We ran SevenNet-0 (machine-learned potential) on orthorhombic titanium nickel germanide TiNiGe2 (Pmn2_1) (remark: doubtful: it relaxed to a cell whose proportions differ from the given one's by over 8%) and found that its atomic volume is 14.8 Å^3/atom.
When L12 MgAg3 is calculated with DFT (PBEsol), the atomic volume is 17.0 Å^3/atom. Measurements on MgAg3 (Pm-3m) find a volume of 17.34 Å³/atom (diffraction).
We ran SevenNet-0 (machine-learned potential) on cubic BaSrZrTiO6 (F-43m) and found that its atomic volume is 13.8 Å^3/atom.
When trigonal indium gallium phosphide InGaP2 (P3m1) is calculated with DFT (PBEsol), the atomic volume is 22.7 Å^3/atom.
When monoclinic indium aluminum gallium arsenide In2AlGa5As8 (Cm) is calculated with DFT (PBEsol), the atomic volume is 24.2 Å^3/atom.
When monoclinic NaH4AsO5 (P2_1/m) is calculated with SevenNet-0+D3(BJ) (machine-learned potential), the atomic volume is 10.4 Å^3/atom. Measurements on it find a volume of 10.66 Å³/atom (diffraction).
We ran MACE-MPA-0+D3(BJ) (machine-learned potential) on orthorhombic BaSrHfTiO6 (Pmmm) and found that its atomic volume is 13.4 Å^3/atom.
We ran DFT (PBEsol) on orthorhombic cobalt nickel phosphide CoNiP2 (Pmma) and found that its atomic volume is 11.9 Å^3/atom.
We ran DFT (PBE) on NiAs-type CrTe (P63/mmc) and found that its atomic volume is 23.2 Å^3/atom. In experiments on it, the volume is 21.31 Å³/atom (diffraction).
When rhombohedral zinc titanium oxide Zn2Ti3O8 (R-3m) is calculated with r2SCAN meta-GGA, the atomic volume is 11.2 Å^3/atom.
When cubic CdTe is calculated with DFT (PBEsol), the atomic volume is 34.4 Å^3/atom. Measurements on it find a volume of 34.01 Å³/atom (diffraction).
We ran PET-OMat-S+D3(BJ) (machine-learned potential) on monoclinic HfPt2SSe5 (Cm) and found that its atomic volume is 21.4 Å^3/atom.
We ran MACE-MPA-0 (machine-learned potential) on rhombohedral scandium bismuth aluminum oxide Sc2BiAlO6 (R-3) and found that its atomic volume is 12.6 Å^3/atom.
We ran DFT (PBEsol) on CaCl2 (Fm-3m) and found that its atomic volume is 24.2 Å^3/atom. When CaCl2 (Pnnm) is measured, the volume is 28.09 Å³/atom (diffraction).
We ran DFT (PBEsol) on tetragonal yttrium scandium nitride YScN2 (P4/mmm) and found that its atomic volume is 12.9 Å^3/atom.
When Cs2SnPbCl3Br3 (Pm) is calculated with DFT (PBE), the atomic volume is 38.5 Å^3/atom.